HSE06 run on β-HgS, (001) biaxial strain, ε = -0.75% finished: theoretical electronic band gap = 0.40 eV [experiment: HgS (F-43m): optical gap = 0.54 eV (film, absorption edge from transmission and reflection)]
PBEsol run on B2Ni2Y (Fddd), +1% uniaxial strain parallel to [001] finished: theoretical electronic band gap = 0.00 eV
DD-RSH-CAM run on SSeW (P3m1), P3m1 site ordering, fraction of unlike pairs = 13% finished: theoretical electronic band gap = 1.51 eV [experiment: SSeW (R3m): optical gap = 1.77 eV (film, 1 layer, 295 K, micro-photoluminescence peak)]
evGW@r²SCAN run on MgCdHfO4 (Imma), on the lattice of MgZnHfO4 finished: theoretical electronic band gap = 5.48 eV
RS-DDH run on HfMo2O10Ti (P-1) finished: theoretical electronic band gap = 4.44 eV
sX-LDA run on Au2Ba2SeTe2 (C2/m), constrained to the Ba2Ag2Te2Se lattice finished: theoretical electronic band gap = 1.16 eV
LDA run on Cu2HgSSnTe3 (Cm), uniaxial strain ∥ [010]: +3%, transverse dimensions constant finished: theoretical electronic band gap = 0.00 eV
B3LYP run on Mg5ZnSSe5 (R3) finished: theoretical electronic band gap = 3.92 eV
PBEsol+SOC run on Ti2PtAl3 (P63/mmc), +1% biaxial strain in the (0001) plane finished: theoretical electronic band gap = 0.00 eV
HSE06 run on delafossite CuO2Sc (R-3m) finished: theoretical electronic band gap = 3.63 eV [experiment: optical gap = 3.88 eV (3-layer polytype, powder, UV-vis absorption spectra)]
r²SCAN0 run on GaInSSe (R3m), (0001) biaxial strain, ε = -0.8% finished: theoretical electronic band gap = 2.64 eV
HSE06 run on Al3Ga4In3P4Sb6 (Cm), 3 GPa finished: theoretical electronic band gap = 0.77 eV
rMS-RPBEl run on In3Pd2Y3 (P-62m), (0001) biaxial strain, ε = -1.6% finished: theoretical electronic band gap = 0.00 eV
HSE06 run on Hf2SSe7Zr2 (P3m1) finished: theoretical electronic band gap = 0.93 eV
PBEsol run on WMnFeGa (P-43m) finished: theoretical electronic band gap = 0.00 eV
TPSSh run on AuH6NaRb2 (I4/mmm) finished: theoretical electronic band gap = 3.08 eV
B3PW91 run on AgAs2La2O (C2/m), +1.6% uniaxial strain parallel to [001] finished: theoretical electronic band gap = 0.83 eV
r²SCAN+SOC run on Hf2N5NbTi2 (R-3m), (0001) biaxial strain, ε∥ = +2.4%, ε⊥ = 0 finished: theoretical electronic band gap = 0.00 eV
TASK run on MgPbSe2 (P4/mmm) finished: theoretical electronic band gap = 0.00 eV
HSE06 run on InO6V2 (C2/m), (001) biaxial strain, ε = +1.5% finished: theoretical electronic band gap = 0.00 eV
HSE06 run on TiTaRu2Al4 (P4mm) finished: theoretical electronic band gap = 0.00 eV
mBEEF run on HfMgTe2 (P63/mmc) finished: theoretical electronic band gap = 0.00 eV
r²SCANh run on BiF3 (P63/mmc), 2.5 GPa finished: theoretical electronic band gap = 6.76 eV
HSE06+D3 run on CO2 (R-3c), at 1 GPa finished: theoretical electronic band gap = 8.47 eV
HSE06 run on Al2As2In3Sb3 (Cm) finished: theoretical electronic band gap = 0.81 eV
r²SCAN0 run on O8TiW2 (P-3m1), constrained to the ZrW2O8 lattice finished: theoretical electronic band gap = 4.84 eV
DD-PBE0 run on Al2Ba2O5 (P4/mmm), constrained to the Ba2Sc2O5 lattice finished: theoretical electronic band gap = 2.79 eV
PBEsol run on Al11Ti5 (P4mm), +2.4% uniaxial strain parallel to [110] finished: theoretical electronic band gap = 0.00 eV
HSE06 run on O6RuSr2Ti (P4/mmm), P4/mmm site ordering, fraction of unlike pairs = 33% finished: theoretical electronic band gap = 0.00 eV
HSE06 run on ZrW2 (P63/mmc) finished: theoretical electronic band gap = 0.00 eV [experiment: ZrW2 (Fd-3m): band gap = 0 eV (a metal, no gap)]
WC run on rh-In2O3 finished: theoretical electronic band gap = 1.15 eV [experiment: optical gap = 3.7 eV (corundum (α))]
HSE06 run on C18H4I4N4S4 (P-1), 2 GPa finished: theoretical electronic band gap = 2.00 eV